| compound | space group | case | functional | remark | result | measured |
|---|---|---|---|---|---|---|
| β-MoSi2 | P6222 | - | revPBE | doubtful: the gap is so narrow that the bands may be crossed or inverted | theoretical VBM–CBM gap 0.07 eV | - |
| SnSb2Te4 | R-3m | sheet, 2 layers | DFT-LDA | - | theoretical minimum direct band gap 0.339 eV | - |
| La2CdSnO6 | P21/c | - | MACE-MPA-0+D3(BJ) (machine-learned potential) | - | shear modulus (VRH average) 50.15 GPa; aggregate Young's modulus Y (VRH) 133.3 GPa | - |
| wurtzite MgO | P6<sub>3</sub>mc | (11-20) face, 16.5 Å slab | DFT-LDA | - | electron affinity χ 2.90 eV | MgO (Fm-3m): electron affinity 1.2 eV |
| SnPbSSe | R3m | (11-20) face, 6.4 Å slab | PET-MAD-S 1.6 (machine-learned potential) | - | surface energy σ 0.46 J/m² | - |
| Pt<sub>3</sub>W | I4/mmm | (100) face, 7.8 Å slab | DFT-LDA | - | D(E) averaged from about 0.2 eV below to about 0.2 eV above E<sub>F</sub> 0.648 states/eV per atom | - |
| ordered SnSi<sub>1.5</sub>Ge<sub>0.5</sub>N<sub>4</sub> | Pm | indium atom occupying a tin lattice site (site 1 of 2), 1 out of 4 | GGA-PBEsol | - | substitution energy E<sub>sub</sub> 1.56 eV | - |
| Sc<sub>4</sub>YN<sub>5</sub> | Immm | neutral nitrogen vacancy (site 1 of 3), cell size N<sub>atoms</sub> = 30 | GGA-PBE | - | average nearest-neighbor outward relaxation at the defect site 0.105 angstrom; maximum host-atom displacement 0.116 angstrom | - |
| chalcopyrite GaLiTe<sub>2</sub> | - | - | PET-MAD-S 1.6+D3(BJ) (machine-learned potential) | - | formation enthalpy -0.75 eV/atom | - |
| ordered In<sub>0.4</sub>Ga<sub>0.6</sub>P<sub>0.2</sub>As<sub>0.8</sub> | I-4m2 | (100) face, 6.1 Å slab | PBE+D3(BJ) | - | theoretical minimum direct band gap 0.807 eV | - |
| Na2CO3 | C2/m | - | PBE+D4 | - | volume per atom 11.7 Å³ per atom | volume 11.52 Å³/atom (diffraction) |
| WGeSi | I4mm | (110) face, 7.0 Å slab | optB86b-vdW | - | D(E) averaged from about 0.2 eV below to about 0.2 eV above E<sub>F</sub> 0.675 states/eV per atom | - |